Computed values

ordered Ge0.25Si0.75 [P3m1]; GFN1-xTB (tight binding); atomic volume: 22.6 Å³ per atom
SbVSe4 [P-6m2]; rSCAN; computed Eg: 0.00 eV
Pt4MoTi [F-43m]; PBE (remark: doubtful: it includes the strain energy of another functional's geometry); heat of formation: -0.12 eV per atom
TiSi4C5 [R3m]; PBEsol; heat of formation: -0.19 eV per atom
GeSi5C5Sn [R3], +2% biaxial strain in the (0001) plane; PBE; static k value: 13.2
ordered TiMoSe0.5Te3.5 [P3m1], -2.4% biaxial strain in the (0001) plane, other dimensions held; LDA; computed Eg: 0.00 eV
B2 AlSc [Pm-3m], +2.4% biaxial strain in the (001) plane; LDA; density of electronic states g(E) within roughly 0.2 eV on either side of the Fermi level: 0.411 states/eV per atom; avg. Fermi velocity vF: 4.283 10⁵ m/s; strain energy per atom: 4.501 meV/atom; average of the two in-plane principal stresses (tension taken as positive): 1.793 GPa
ordered HfSn0.5Si0.5O4 [I-4m2]; PBEsol (remark: without LO-TO splitting); highest-frequency Γ mode without LO–TO splitting: 943 cm⁻¹
ordered ZnS0.25Se0.25Te0.5 [P4/mmm]; SevenNet-l3i5 (machine-learned potential); heat of formation: -0.27 eV per atom
NbRuSr2O6 [I4/m], -0.75% biaxial strain in the (001) plane; PBE; net magnetization: 0.09 Bohr magnetons per atom
MoSiC2 [R3m]; PET-OMat-S (machine-learned potential); G_VRH: 66.31 GPa; VRH Young's modulus: 179.3 GPa; C11: 291.6 GPa; C12: 133.3 GPa; C13: 147.6 GPa; C33: 399.2 GPa
ordered Ba0.5Sr0.5TiO3 [P4/mmm], +1.5% uniaxial strain along [001]; PET-OMat-S (machine-learned potential); strain energy per atom: 2.007 meV/atom; uniaxial normal stress (compression negative): 3.328 GPa
ordered In0.5Sc0.5N [P3m1], on the lattice of InAlN2; LDA; lowest q = 0 optical phonon frequency ν_opt (minus sign if imaginary): 77.61 cm⁻¹; orientationally averaged electronic relative permittivity εr,∞: 6.447; n∞ (orientational average): 2.539
AgZnPt2 [P4/mmm], -3% biaxial strain in the (001) plane, other dimensions held; PBEsol; density of electronic states g(E) within roughly 0.2 eV on either side of the Fermi level: 0.514 states/eV per atom; strain energy per atom: 40.27 meV/atom; average of the two in-plane principal stresses (tension taken as positive): -15.44 GPa
ordered CdS0.25Se0.25Te0.5 [R3m]; PET-OMAD-S (machine-learned potential); atomic volume: 30.2 Å³ per atom
BiPb11 [Pmm2], +0.8% uniaxial strain along [001]; PBEsol; computed Eg: 0.00 eV
ordered Sn0.2Si0.3Ge0.5 [Imm2], -1.5% uniaxial strain along [010]; r2SCAN; a-axis lattice constant: 4.072 Å; lattice parameter b: 20.04 Å; length of lattice vector c: 5.815 Å; ρ_calc: 4.792 g cm⁻³; mean nearest-neighbour (NN) spacing: 2.437 Å; shortest Si nearest-neighbour distance: 2.390 Å
ZnAl [P4/mmm]; r2SCAN; lowest q = 0 optical phonon frequency ν_opt (minus sign if imaginary): 170.2 cm⁻¹
PbCu2O2 [C2/c], -2.25% biaxial strain in the (001) plane; PBE+rVV10L; computed smallest direct gap: 0.829 eV [lab value: unstrained PbCu2O2 (C2/c): band gap = 1.7 eV (powder, optical measurement)]
AlN [Fm-3m]; r2SCAN; incompressibility: 278 GPa [lab value: bulk modulus = 304 GPa (shock compression equation of state)]
BAlAsSb [R3m]; LDA; C13: 36.23 GPa; C33: 199.4 GPa; C44: 48.22 GPa
Pb3Zr2TiO9 [Amm2], at 6 GPa; r2SCAN; average electron effective mass: 1.81 m_e
ZrSn2GeS4Se4 [C2], on the lattice of Sn2TiGeS4Se4; r2SCAN; mean nearest-neighbour (NN) spacing: 2.374 Å; mean distance between the zirconium site and the 4 closest atoms: 2.481 Å
Li2BiNbO6 [P4/m]; PBEsol; density of electronic states g(E) within roughly 0.2 eV on either side of the Fermi level: 0.046 states/eV per atom